r2SCAN gives a substitutional palladium impurity at the iridium site in AlNiIrY2 in Imm2 (x_Pd = 25%) an a-axis lattice constant of 4.160 angstrom, a b-axis lattice constant of 8.484 angstrom, a length of lattice vector c of 5.537 angstrom, a mean dopant–neighbour distance over the 10 closest atoms of 2.872 angstrom and a change in cell volume per atom of 0.498 %.
r2SCAN gives Zr substituting for Y (13-fold site) in MgY2 in P4/mmm (1 in 16) an a-axis lattice constant of 3.684 angstrom, a length of lattice vector c of 12.91 angstrom, a mean dopant–neighbour distance over the 13 closest atoms of 3.495 angstrom and a change in cell volume per atom of -1.850 %.
r2SCAN gives Al6Zn2Rh in P-62m an a-axis lattice constant of 7.108 angstrom, a length of lattice vector c of 3.140 angstrom, a density ρ of 4.781 g/cm³, an average nearest-neighbor distance ⟨d_NN⟩ of 2.578 angstrom and a shortest interatomic distance of 2.543 angstrom.
r2SCAN predicts that a substitutional bismuth impurity at the titanium site in anti-CdI2-type dititanium oxide in P-3m1 (1/18 substitution) has an a-axis lattice constant of 2.966 angstrom, a length of lattice vector c of 4.983 angstrom, a mean dopant–neighbour distance over the 3 closest atoms of 2.639 angstrom and a change in cell volume per atom of 3.963 %.
r2SCAN predicts that RuCu5 in C2/m has an a-axis lattice constant of 8.557 angstrom, a b-axis lattice constant of 2.501 angstrom, a length of lattice vector c of 7.390 angstrom, a density ρ of 9.742 g/cm³, an average nearest-neighbor distance ⟨d_NN⟩ of 2.501 angstrom and a conventional unit cell angle β of 115.5 degrees.
r2SCAN gives full-Heusler GaCo2Fe an a-axis lattice constant of 5.671 angstrom. Experiment gives GaCo2Fe (Fm-3m) a = 5.751 Å (powder X-ray diffraction).
r2SCAN gives AlTlAg2S4 in I-4 an a-axis lattice constant of 5.829 angstrom, a length of lattice vector c of 10.99 angstrom, a density ρ of 5.117 g/cm³, an average nearest-neighbor distance ⟨d_NN⟩ of 2.372 angstrom and an average distance from Ag to its 4 nearest neighbors of 2.557 angstrom.
r2SCAN gives Zn substituting for Pt in Pt2Si in I4/mmm (12.5% Zn) an a-axis lattice constant of 3.924 angstrom, a length of lattice vector c of 6.062 angstrom, a mean dopant–neighbour distance over the 10 closest atoms of 2.720 angstrom and a change in cell volume per atom of 0.699 %.